Calculations on PaOBr3 [C2/m, monoclinic] with optB88-vdW yield a theoretical band gap of 1.79 eV. Calculations on Ba2ZrTiO6 [P4mm, tetragonal] with GW (G0W0@PBE) (remark: doubtful: differences from other cells or methods may come from unequal k-meshes, smearings or other settings) yield a theoretical band gap of 3.88 eV. When Ba2ZrTiO6 (alloy, Pm-3m) is measured, the band gap is 3.3 eV (diffuse reflectance). Calculations on CaIr2 [Fd-3m, cubic] (at the lattice parameters of SrIr2) with DFT (LDA) yield a theoretical band gap of 0.00 eV. When unstrained CaIr2 (C15, Fd-3m) is measured, the band gap is 0 eV (a metal, no gap). Calculations on WMo [R-3m, rhombohedral] (at the lattice parameters of NbMo) with WC yield a theoretical band gap of 0.00 eV. Calculations on zinc-blende BP [F-43m] with DFT (LDA) yield a theoretical band gap of 1.16 eV. Experimentally, it has a band gap of 2.1 eV. With DFT-r2SCAN, we obtain for ZnTiCTe [R3m, rhombohedral] a theoretical band gap of 0.18 eV. With DFT-PBEsol, we obtain for WMo2Si6 [C222, orthorhombic] (+1.6% [010] uniaxial strain, lateral dimensions fixed) a theoretical band gap of 0.00 eV. With rev-vdW-DF2, we obtain for AlTaSe4 [P-6m2, hexagonal] a theoretical band gap of 0.00 eV. With HSE06@PBE, we obtain for an isolated sheet of Sb3GaSe4Te2 (both in-plane lattice constants changed by +1%) a theoretical band gap of 0.85 eV. With vdW-DF-C09, we obtain for NbW3S8 [Pmm2] (+0.5% biaxial strain in the (010) plane) a theoretical band gap of 0.00 eV. Calculations on SnPbCd2Zn4Te8 [Pm, monoclinic] ((010) in-plane biaxial strain of +1.2%) with revPBE yield a theoretical band gap of 0.93 eV. With DFT (LDA), we obtain for Hf3WC4 [Pm-3m] a theoretical band gap of 0.00 eV.